| formula | space group | system | theory | remark | result | measured |
|---|---|---|---|---|---|---|
| Ga2AlP2As | P3m1, #156 | - | DFT-LDA | - | a-axis lattice constant 3.876 Å; c lattice constant 9.488 Å | - |
| tetragonal Bi2Pd | - | Sb-for-Bi substitution, under -1.2% of biaxial strain in the (001) plane, 1 in 18 | PBE+D3(BJ) | - | a-axis lattice constant 3.334 Å; c lattice constant 12.82 Å; average distance from the dopant site to its 13 nearest neighbors 3.326 Å; change in average atomic volume -0.397 % | - |
| ZrMoS4 | Pmma | - | PBE+D3(BJ) | - | a-axis lattice constant 11.79 Å; b 3.311 Å; c lattice constant 5.855 Å | - |
| ordered LiCl0.75Br0.25 | R-3m, #166 | - | DFT (PBE) | - | a-axis lattice constant 3.706 Å; c lattice constant 36.26 Å; calculated density 2.472 g/cc; average nearest-neighbor distance 2.607 Å; average bond length from Br to its 6 closest atoms 2.692 Å | - |
| ordered In0.5Ga0.5P0.5Sb0.5 | Pmm2, #25 | Ge-for-Sb substitution, 25% Ge | DFT (PBEsol) | - | a-axis lattice constant 3.993 Å; b 4.239 Å; c lattice constant 6.130 Å; average distance from the dopant site to its 4 nearest neighbors 2.530 Å; change in average atomic volume -3.360 % | - |
| Zn9Te8Cl | R3m, #160 | far pair | DFT (PBEsol) | - | a-axis lattice constant 12.85 Å; c lattice constant 20.96 Å; minimum Cl–Cl separation 6.924 Å | - |
| TeO2 | P4_32_12, #96 | F-for-O substitution, 1 in 16 | DFT (PBE) | - | a-axis lattice constant 5.006 Å; c lattice constant 7.798 Å; average distance from the dopant site to its nearest neighbor 2.102 Å; change in average atomic volume 3.389 % | - |
| CsCl-type RuAl | - | - | DFT (PBE) | - | a-axis lattice constant 3.003 Å; calculated density 7.849 g/cc; average nearest-neighbor distance 2.601 Å; smallest interatomic separation 2.601 Å | a = 2.992 Å (quoted from Fleischer et al.), density = 7.87 g/cm³ (CsCl type (B2), theoretical density) |
| HfWO4 | Cmmm | - | DFT (PBEsol) | - | a-axis lattice constant 6.766 Å; b 6.941 Å; c lattice constant 3.023 Å; calculated density 9.974 g/cc; average nearest-neighbor distance 2.024 Å; smallest interatomic separation 1.997 Å | - |
| P-AuBr | - | Pt-for-Au substitution, 1 in 16 | PBE+D3(BJ) | - | a-axis lattice constant 4.142 Å; c lattice constant 12.53 Å; average distance from the dopant site to its 2 nearest neighbors 2.437 Å; change in average atomic volume -1.655 % | - |
| In3AsSb2 | Cm | Si substituting for Sb, under +2.25% of biaxial strain in the (001) plane, 1 in 10 | DFT (PBEsol) | - | a-axis lattice constant 7.679 Å; b 13.84 Å; c lattice constant 4.615 Å; average distance from the dopant site to its 4 nearest neighbors 2.610 Å; change in average atomic volume -1.276 % | - |
| Mn3Fe3Si2 | R3m, #160 | - | DFT (PBE) | doubtful | a-axis lattice constant 3.958 Å; c lattice constant 19.45 Å | - |